revTPSS predicts that rubidium cobalt fluoride in No. 221 (remark: in its own antiferromagnetic order) has a magnetic moment of 0.00 μB per atom. AM05 gives barium manganese fluoride in No. 36 a bulk modulus of 55 GPa. Experimentally, In(OH)3 (Im-3) has a formation enthalpy of -895.4 kJ/mol (298 K). optB86b-vdW gives indium hydroxide in No. 148 a formation energy of -1.31 eV per atom. DFT (PBEsol) gives CaMn2O4 in Pbcm a formation energy of -2.13 eV per atom. r²SCAN0 gives EuIr2Si2 in No. 139 a spin moment of Eu of 6.88 μB. SCAN gives CsLaO12P4 in No. 4 a formation energy of -2.71 eV per atom. Experimentally, BaRuO3 (R-3m) has a highest zone-centre phonon of 625 cm⁻¹ (9-layer polytype, single crystal, 300 K, Raman scattering). r²SCANh predicts that nine-layer rhombohedral barium ruthenate (remark: without LO-TO splitting) has a highest zone-center phonon of 677 cm⁻¹. Experiment gives BaCrO4 (Pnma) a band gap of 2.63 eV. HSE06+D3 gives barium chromate in No. 62 a theoretical least direct gap of 4.58 eV. Experimentally, InSb (F-43m) has a cohesive energy of 2.79 eV per atom (atomisation enthalpy). AFQMC gives zinc-blende InSb in F-43m (on the r2SCAN+rVV10 structure) a cohesive energy of 2.91 eV per atom. As measured, Pt5Se4 (P21/c) has a = 6.577, b = 4.61, c = 11.122 Å (X-ray diffraction, on the paper's own axes). BLYP predicts that luberoite (Pt5Se4) has a lattice constant a of 6.795 Å, a lattice constant b of 4.797 Å, a lattice constant c of 11.585 Å and a cell angle β of 101.73 degrees. r²SCAN+D4 predicts that manganese niobate in No. 60 (remark: in its own antiferromagnetic order) has a magnetic moment of 0.00 μB per atom. In experiments on Bi4GeTe7 (P-3m1), the band gap is 0.17 eV (layered, alternating Bi2Te3 quintuple and GeBi2Te4 septuple layers, PbBi4Te7 type, single crystal, 23 K, ARPES). evGW0 predicts that Bi4GeTe7 in P-3m1 (on the r2SCAN+rVV10 structure) has a theoretical least direct gap of 0.99 eV. LAK predicts that shandite Co3S2Sn2 has a formation energy of -0.12 eV per atom. r²SCAN+D3 predicts that lead fluorobromide in No. 129 has an isotropic shear modulus of 19.4 GPa, an isotropic Young's modulus of 51.1 GPa, an isotropic Poisson's ratio of 0.316, an elastic constant C11 of 82.0 GPa, an elastic constant C12 of 42.8 GPa and an elastic constant C13 of 37.9 GPa. In the lab, CaCO3 (Pnma) shows a static permittivity of 8.67 (aragonite, at 1 MHz). r²SCAN0 gives aragonite calcium carbonate in No. 62 a static dielectric constant of 8.4. When FeB (Pnma) is measured, a = 5.51, b = 2.95, c = 4.06 Å (powder, room-temperature XRD, on the paper's own axes). rVV10 predicts that beta-iron monoboride has a lattice constant a of 5.434 Å, a lattice constant b of 2.947 Å and a lattice constant c of 4.007 Å. PBE+D3 gives antifluorite sodium oxide a theoretical least direct gap of 2.11 eV. vdW-DF-cx predicts that defect chalcopyrite zinc indium telluride has a formation energy of -0.30 eV per atom. Experiment gives MoSi2 (I4/mmm) a C33 of 514.5 GPa, a C44 of 207 GPa (C11b, single crystal, 0 K values) and a C66 of 200 GPa (C11b, single crystal, 0 K values). HSE06+D3 gives alpha-molybdenum disilicide in No. 139 an elastic constant C33 of 618 GPa, an elastic constant C44 of 246 GPa and an elastic constant C66 of 239 GPa. As measured, SbAs (R-3m) has a volume of 25.35 Å³/atom (diffraction). DFT (PBE) gives SbAs in R3m a volume of 26.8 Å³ per atom. revPBE gives CaB3O3(OH)5·4H2O in No. 14 (remark: it relaxed far from the starting structure) an isotropic shear modulus of 11.2 GPa, an isotropic Young's modulus of 26.3 GPa, an isotropic Poisson's ratio of 0.172, an elastic constant C11 of 39.9 GPa, an elastic constant C12 of 4.7 GPa and an elastic constant C13 of 6.9 GPa. Measurements on Bi4Ce3Pd3 (I-43d) find a = 10.058 Å (cubic Y3Sb4Au3 type, XRD). r2SCAN meta-GGA gives Bi4Ce3Pd3 in No. 220 a lattice constant a of 10.106 Å. HSE06+D3 predicts that EuOs4Sb12 in Im-3 has a volume of 22.8 Å³ per atom. As measured, TaSi2 (P6422) has a = 4.77, c = 6.55 Å. r²SCANh gives C40 tantalum disilicide in No. 181 a lattice constant a of 4.766 Å and a lattice constant c of 6.553 Å.